Calculated properties

crystal  symmetry  system  measured  theory  remark  result
LaRbF₄  R3̄m, no. 166  (0001) biaxial strain, ε∥ = +1.6%, ε⊥ = 0  -  PBE0@PBE  -  computed lowest direct bandgap 9.670 eV
AuAsSSe  R3m, no. 160  external pressure of 3 GPa  -  revPBE  -  average electron effective mass 0.21 m_0
ordered Hf₀.₅Ti₀.₅Si₂  F222, no. 22  -  -  PBE  -  a-axis lattice constant 4.943 angstrom; length of lattice vector b 8.463 angstrom; lattice constant c 8.787 angstrom; theoretical density 6.120 g/cm³; average distance from each atom to its closest neighbor 2.601 angstrom; shortest Ti–X distance (X in the first shell) 2.633 angstrom
NiCu2Ag  P4/mmm  on the lattice of NiCu2Zn  -  PBEsol  -  magnetic moment per atom 0.00 Bohr magnetons per atom
Ti₄TaSc  F4̄3m, no. 216  -  -  PBE  -  formation energy per atom 0.26 eV/atom
GeVCSn  Pmm2, no. 25  -  -  MACE-MPA-0 (machine-learned potential)  doubtful: it relaxed to a cell whose proportions differ from the given one's by over 8%  formation energy per atom 0.45 eV/atom
Ru₂Ba₃KO₉  P6₃/mmc, no. 194  -  -  MACE-MPA-0 (machine-learned potential)  -  mean atomic volume 17.8 Å^3/atom
CdSnTe₂  -  two-dimensional crystal  -  vdW-DF-cx  doubtful  IP 5.13 eV
CeLaTe6  -  sheet, +1% biaxial strain in its plane  -  PBEsol  -  computed VBM–CBM gap 0.00 eV
strontium hafnate  R3m, no. 160  external pressure of 5 GPa  SrHfO3 (perovskite) at ambient pressure: density 7.74 g/cm³ (from unit-cell volume)  PBEsol  -  a-axis lattice constant 5.751 angstrom; lattice constant c 7.059 angstrom; theoretical density 7.740 g/cm³; volumetric strain -2.821 %
chalcopyrite copper gallium selenide  -  -1.5% biaxial strain parallel to (001)  unstrained CuGaSe2 (chalcopyrite, I-42d): highest zone-centre phonon 273 cm⁻¹ (single crystal, E mode, Raman)  PBE  without LO-TO splitting  highest optical phonon frequency at Γ 236 cm-1
strontium digermanide  P3̄m1, no. 164  -  volume 25.11 Å³/atom (diffraction)  r²SCAN  -  mean atomic volume 25.4 Å^3/atom
ordered Cd₀.₅Zn₀.₅Se₀.₂₅S₀.₂₅Te₀.₅  P3m1, no. 156  -  -  Stillinger-Weber (force field)  without LO-TO splitting  highest optical phonon frequency at Γ 410 cm-1
ordered Sn₀.₂₅Ge₀.₂₅Si₀.₅O₂  Pmmm, no. 47  -  -  MACE-MPA-0 (machine-learned potential)  -  lowest zone-center optical phonon frequency (negative if imaginary) 126.9 cm-1
InGaPSb  Pmm2  +2% biaxial strain in the (001) plane, other dimensions held  -  PBE  -  computed VBM–CBM gap 0.00 eV
NiCoFe₄  Amm2, no. 38  -  -  MACE-MPA-0 (machine-learned potential)  -  lowest zone-center optical phonon frequency (negative if imaginary) 104.3 cm-1
SnInMn₆  P6̄m2, no. 187  -  -  PET-OMat-S (machine-learned potential)  not the ground state  elastic stiffness coefficient c44 52.07 GPa; Voigt-Reuss-Hill Poisson ratio ν_VRH 0.284; longitudinal wave velocity of the polycrystalline aggregate 4.657 km s⁻¹; aggregate shear-wave velocity VS 2.557 km s⁻¹; elastic Debye temperature θD 351.4 K
ordered Ga₀.₂Al₀.₈Sb  Cm, no. 8  -  Ga0.2Al0.8Sb (alloy, F-43m): band gap 1.49 eV (300 K, cast ingot, p-type 8.6e17 to 2.8e18 cm-3, optical)  HSE06@PBE  -  computed VBM–CBM gap 1.51 eV
ordered BiSbSe₀.₅Te₂.₅  -  two-dimensional crystal, +1.5% uniaxial strain along the shortest lattice vector  -  HSE06+D3(BJ)  -  computed VBM–CBM gap 0.98 eV
Zr₂Ba₂N₃F₃  P4mm, no. 99  -0.5% biaxial strain parallel to (001)  -  PET-OMAD-S (machine-learned potential)  -  mean atomic volume 16.3 Å^3/atom
hafnium germanate  P4̄m2, no. 115  -  -  PBE  -  computed VBM–CBM gap 1.19 eV
HfSi2O6  C2  -  -  PBE  -  average electron effective mass 0.56 m_0
FePt3  P4/mmm  at 1.5 GPa  FePt3 (Pm-3m) at ambient pressure: volume 14.42 Å³/atom (diffraction)  PBEsol  -  mean atomic volume 14.2 Å^3/atom
ordered In₀.₅Ga₁.₅O₃  Cm, no. 8  uniaxial strain ∥ [010]: +2.25%, transverse dimensions constant  In0.5Ga1.5O3 (alloy, monoclinic beta-Ga2O3 type (dominant), C2/m): band gap 4.55 eV (film)  PBE+D3(BJ)  -  computed lowest direct bandgap 1.403 eV
CdBe₃S₃Se  R3m, no. 160  -  -  r²SCAN  -  hole effective mass (harmonic mean over directions) 0.514 m_0; Voigt–Reuss–Hill shear modulus 42.24 GPa; E_Hill 107.3 GPa; elastic stiffness coefficient c11 133.6 GPa; elastic stiffness coefficient c12 43.04 GPa
ordered AlAs₀.₅P₀.₅  R3m, no. 160  (112̄0) biaxial strain, ε∥ = +1.5%, ε⊥ = 0  -  PBE0  -  computed VBM–CBM gap 2.64 eV
elemental silver  Fm3̄m, no. 225  -  volume 16.87 Å³/atom (diffraction)  LDA  -  mean atomic volume 16.0 Å^3/atom
CdPbS₂  R3m, no. 160  external pressure of 2 GPa  -  PBE  -  a-axis lattice constant 4.175 angstrom; lattice constant c 46.38 angstrom; theoretical density 5.461 g/cm³; average distance from each atom to its closest neighbor 2.631 angstrom; shortest Pb–X distance (X in the first shell) 2.764 angstrom; longest Pb–X distance (X = first-shell neighbor) 3.013 angstrom
ZrTi3O8  C2/m  -  -  r2SCANh  -  computed lowest direct bandgap 3.237 eV
LaIn3  Pm-3m  -  -  PET-OMAD-S (machine-learned potential)  -  Voigt–Reuss–Hill shear modulus 27.34 GPa; E_Hill 70.91 GPa; elastic stiffness coefficient c11 89.31 GPa; elastic stiffness coefficient c12 42.51 GPa; elastic stiffness coefficient c44 30.34 GPa; Voigt-Reuss-Hill Poisson ratio ν_VRH 0.297
InMn₂NaTe₄  I4̄2m, no. 121  under uniaxial strain of +1.5% in the [110] direction  -  r²SCAN  doubtful  hole effective mass (harmonic mean over directions) 1.677 m_0
cubic SrSnO3  Pm-3m  +2% uniaxial strain along [111]  -  rigid-ion Morse (force field)  -  strain energy 3.684 meV per atom; uniaxial stress (tension positive) 4.382 GPa